DFT-r2SCAN run on NaO6PrTc2 [Pmn2_1] finished: volume per atom = 12 Å³/atom
DFT-HSE06 run on inverse spinel nickel ferrite [Imma] finished: volume per atom = 10 Å³/atom
r2SCAN+U+rVV10 run on F4MnNa [C2/c] finished: volume per atom = 12 Å³/atom; vs experimental value: F4MnNa (P21/c): volume 12.81 Å³/atom (diffraction)
r2SCAN+rVV10 run on Ag2AuCl4 [Cmmm] finished: volume per atom = 23 Å³/atom
DFT-r2SCAN run on Ba3F2In2O5 [I4/mmm] finished: volume per atom = 17 Å³/atom
DFT-r2SCAN run on SSb2Se2 [P2_1/m] finished: volume per atom = 28 Å³/atom
DFT-r2SCAN run on CsGaTeS [Immm] finished: volume per atom = 37 Å³/atom
r2SCAN+rVV10 run on BrCl3Pt2 [P2_1] finished: volume per atom = 24 Å³/atom
DFT-PBE run on PRhS [R3] finished: volume per atom = 15 Å³/atom
r2SCANh run on Cl3HgTl [Pnma] finished: volume per atom = 29 Å³/atom
r2SCAN+U run on Ni3O4Pd [R-3m] finished: volume per atom = 10 Å³/atom
DFT-PBE run on LiMg2NTe [P4/mmm] finished: volume per atom = 16 Å³/atom
DFT-r2SCAN run on KLiFeS2 [Cm] finished: volume per atom = 20 Å³/atom
DFT-r2SCAN run on La2Ni2Zn [Immm] finished: volume per atom = 20 Å³/atom
DFT-r2SCAN run on CdGeSr [Pnma] finished: volume per atom = 26 Å³/atom
r2SCAN+U run on BaCoSiO4 (barium cobalt orthosilicate) [P1] finished: volume per atom = 15 Å³/atom